Computed values

Compound	Space group	System	Method	Remark	Result	measured
MgRh4In3	I4/mmm	-	SevenNet-0 (machine-learned potential)	-	K0 151 GPa	-
wurtzite InAs	-	-	HSE12	-	calculated widest DOS gap near the Fermi level EF 0.682 eV; calculated electronic gap between occupied and empty levels 0.682 eV	InAs (wurtzite, P63mc): band gap = 0.48 eV (nanostructure, 10 K, polarized photocurrent spectroscopy)
Ni2CuSn4	R-3m	-	PET-OMat-S (machine-learned potential)	-	lowest q = 0 optical phonon frequency ν_opt (minus sign if imaginary) 69.27 1/cm	-
wolframite-type ScNbO4	P2/c	Re substituting for Nb, 25% Re	HSE06 hybrid DFT	-	calculated widest DOS gap near the Fermi level EF 2.057 eV; calculated electronic gap between occupied and empty levels 1.741 eV; net magnetic moment of the simulation cell (spin only) 2 μ_B	undoped ScNbO4 (monoclinic wolframite-type, P2/c): band gap = 4.8 eV (powder, UV-vis diffuse reflectance)
Co₂Sb₃	R3̄c	-	HISS	-	calculated electronic band gap 0.00 eV	-
ScZr₂Al	P4/mmm	neutral interstitial N atom, 32-atom cell, chemical potentials of the pure elements	HSE06 hybrid DFT	doubtful: it includes the strain energy of another functional's geometry	energy of formation -3.92 eV	-
Heusler TmPd₂In	-	neutral vacancy on the Pd sublattice, 32-atom cell, chemical potentials of the pure elements	DFT (PBEsol)	doubtful	energy of formation 0.96 eV	-
FeCo₂B	-	slab model of the (010) surface, ~10 Å thick, outermost Co replaced by Ni	HSE06 hybrid DFT	-	electronic DOS in a window of about ±0.2 eV centered on the Fermi energy 0.187 states/eV per atom; spin polarisation near the Fermi level 24.83 %; maximum spin magnetic moment on a single atom 3.146 μ_B	-
Sr₂SeBr₂	R3̄m	freestanding sheet, 3 monolayers	HSE06+D3	-	calculated electronic band gap 4.45 eV	-
Cu₂FeAlO₄ (112̄0)	P3̄m1	7.0 Å thick film	DFT (PBEsol)	-	electronic DOS in a window of about ±0.2 eV centered on the Fermi energy 0.295 states/eV per atom; spin polarisation near the Fermi level -78.45 %; maximum spin magnetic moment on a single atom 3.358 μ_B	-
hexagonal LaH3O3	P63/m	neutral La vacancy, 28-atom cell, from the pure elements	SevenNet-0 (machine-learned potential)	-	energy of formation 13.05 eV	-
AuBi (1 1 0)	Fm3̄m	14.4 Å thick film	r²SCAN+SOC	-	electronic DOS in a window of about ±0.2 eV centered on the Fermi energy 0.496 states/eV per atom	-